Simulation summary

ScGa4N5 (I4/m); GFN1-xTB (tight binding); mean atomic volume 10.1 Å^3/atom
orthorhombic LaPt2Cu (No. 65); BEEF-vdW; near-Fermi-level density of states (DOS, window half-width ≈ 0.4 eV) 0.254 states/eV per atom
AgAlSe2 (P-4m2); WC; calculated smallest valence-to-conduction band gap at the same k-point 0.656 eV [experiment: AgAlSe2 (I-42d): band gap 2.55 eV]
tetragonal Al5P2AsN2 (No. 119); DFT (PBEsol); softest optical mode frequency at q = 0 (negative if unstable) 74.26 cm⁻¹; average high-frequency dielectric constant 8.198; static refractive index n(0) averaged over directions 2.863
rhombohedral ordered Mg0.5Cd0.5O (No. 160); MACE-MPA-0 (machine-learned potential); polycrystalline shear modulus in the Voigt-Reuss-Hill approximation 31.37 GPa; isotropic Young's modulus in the Voigt–Reuss–Hill (VRH) scheme 84.85 GPa; C11 142.3 GPa; C12 64.34 GPa; C13 65.16 GPa; C33 197.7 GPa
tetragonal NaHS (No. 87), +2.4% biaxial strain in the (001) plane; DFT-LDA; calculated smallest valence-to-conduction band gap at the same k-point 2.686 eV
trigonal Co2Fe7 (No. 162); DFT (PBEsol) (remark: doubtful: the cells may be in different spin or electronic states, so their differences needn't come from the stated change); mean atomic volume 9.9 Å^3/atom
monoclinic KGaSe2 (No. 15), +2.4% biaxial strain in the (001) plane; WC; E_strained − E_unstrained 2.126 meV/atom; mean biaxial stress (tension positive) 0.501 GPa